{"compound": "monoclinic AlGa3N4", "space_group": "Cm", "system": "neutral missing Ga atom (site 3 of 6), vs. pure elements, 32 atoms/cell", "method": "PW91", "remark": "doubtful: it includes the strain energy of another functional's geometry", "E_f [eV]": 7.08}
{"compound": "(10-10) trigonal Al3Cu2 surface", "space_group": "P-3m1", "system": "3.6 Å slab", "method": "PBE+D3(BJ)", "remark": "doubtful: the k-mesh, or the interpolation on it, may be too coarse", "near-Fermi-level density of states (DOS, window half-width ≈ 0.2 eV) [states/eV per atom]": 0.571}
{"compound": "orthorhombic MoW", "space_group": "Cmme", "method": "DFT-PBE", "near-Fermi-level density of states (DOS, window half-width ≈ 0.2 eV) [states/eV per atom]": 0.556, "mean Fermi velocity ⟨v_F⟩ [10⁵ m/s]": 7.379}
{"compound": "monoclinic AlCu2InO4", "space_group": "P2/m", "system": "-0.8% biaxial strain in the (001) plane (hexagonal {0001})", "method": "DFT-PBE", "cell parameter a [Å]": 5.431, "unit-cell edge length b [Å]": 3.079, "c-axis length [Å]": 6.074}
{"compound": "2H-AsGa", "system": "at a (0001) biaxial strain of -1.2%", "method": "DFT-PBE", "cell parameter a [Å]": 4.001, "c-axis length [Å]": 6.696, "experiment": "unstrained AsGa (P63mc): a = 3.989, c = 6.564 Å (powder)"}
{"compound": "(10-10) wurtzite InN surface", "space_group": "P6_3mc", "system": "9.2 Å slab", "method": "DFT-PBEsol", "specific surface energy [J/m^2]": 1.35}
{"compound": "WMoS3Te", "space_group": "Imm2", "system": "neutral Mo vacancy (site 1 of 2), 24-atom cell, from the pure elements", "method": "DFT (LDA)", "remark": "doubtful: it includes the strain energy of another functional's geometry", "E_f [eV]": 6.81}
{"compound": "(010) cubic PdSe2 surface", "space_group": "Pa-3", "system": "12.5 Å slab", "method": "DFT-PBEsol", "work function Φ [eV]": 4.91, "experiment": "PdSe2 (puckered pentagonal layered, Pbca): work function 4.88 eV (film, 20 layers, Kelvin probe force microscopy)"}
{"compound": "alpha-Zr", "space_group": "P63/mmc", "system": "neutral N interstitial, 36-atom cell, from the pure elements", "method": "DFT-PBE", "E_f [eV]": -3.74}
{"compound": "B2CTe", "system": "atomically thin sheet", "method": "DFT-r2SCAN", "remark": "doubtful", "work function Φ [eV]": 2.92}
{"compound": "monoclinic AlIn5P6", "space_group": "Pm", "system": "Hg substitutional on In (site 2 of 5), 1 of 10 replaced", "method": "DFT-PBE", "calculated largest gap near E_F [eV]": 0.566, "calculated energy gap between occupied and unoccupied states [eV]": 0.000}
{"compound": "AlCaSi", "system": "(11-20)-oriented film, roughly 10 angstroms thick, using the ordered phase's crystallographic axes", "method": "DFT-r2SCAN", "work function Φ [eV]": 4.21}
{"compound": "rhombohedral NiSi4Ti", "space_group": "R-3m", "system": "Al substitutional on Si (7-fold site), 1 of 16 replaced", "method": "AM05", "near-Fermi-level density of states (DOS, window half-width ≈ 0.4 eV) [states/eV per atom]": 0.310}
{"compound": "monoclinic Al3AsGa2InP5", "space_group": "Cm", "method": "DFT-PBEsol", "hole eff. mass (directional harmonic avg.) [m₀]": 0.293, "isotropic shear modulus μ (Hill approximation) [GPa]": 42.58, "Hill Young's modulus E_H [GPa]": 108.4, "maximum phonon frequency at Γ (simulation cell) [cm⁻¹]": 422.6, "alloy formation enthalpy from the Cm parent compounds InGa2Al3As6 and InGa2Al3P6 [meV atom⁻¹]": 5.612}
{"compound": "FeNi3", "system": "(111)-oriented film, approximately 10 Å thick, with Pd on the outermost Ni sites", "method": "revPBE", "net magnetization [μB/atom]": 1.14}
{"compound": "A15 BiNb3", "method": "SevenNet-0 (machine-learned potential)", "V/N [Å³/atom]": 19.7}